DFT results

formula	symmetry	case	theory	remark	result	experiment
GaPSSe₃	P1, no. 1	-	HSE06 hybrid DFT	without LO-TO splitting	highest Γ-point phonon frequency 525 cm^-1	-
niobium monotelluride (NbTe)	P6₃/mmc, no. 194	-	rMS-RPBEl	-	volume per atom 21.1 Å³/atom	-
Cs₂K₂Mg₄SbAs₃	I4mm, no. 107	-	HSE06 hybrid DFT	-	computed direct gap E_g,dir 1.660 eV	-
In3Al2P2As3	Imm2	+3% shear strain between [100] and [001]	MACE-MPA-0 (machine-learned potential)	without LO-TO splitting	highest Γ-point phonon frequency 378 cm^-1	-
ZrNbRe₂	P4/mmm, no. 123	-	HSE06 hybrid DFT	-	DOS within ~0.2 eV of E_F 0.478 states/eV per atom; average v_F 6.219 10⁵ m/s	-
FeCo2GaC	P4/mmm	-	r2SCAN meta-GGA	-	magnetization M 0.80 μB/atom	-
Ti₂VSi₂	P4/mbm, no. 127	-	SevenNet-0 (machine-learned potential)	-	formation energy per atom -0.76 eV/atom	-
Sn₃SeS₅	P3m1, no. 156	-	r2SCAN meta-GGA	-	electron effective mass m* 0.44 m0	-
ZrIr2Co	C2/m	-	PET-OMat-S (machine-learned potential)	-	volume per atom 14.9 Å³/atom	-
TiCoCuAl	Pmmm, no. 47	-	r2SCAN meta-GGA	-	formation energy per atom -0.29 eV/atom	-
LaAgZn2Al	Imm2	-	MACE-MPA-0 (machine-learned potential)	without LO-TO splitting	highest Γ-point phonon frequency 230 cm^-1	-
Mg2SiO4	Fddd	-	PET-MAD-S 1.6 (machine-learned potential)	-	volume per atom 10.4 Å³/atom	Mg2SiO4 (Pnma): volume 10.37 Å³/atom (295 K, diffraction)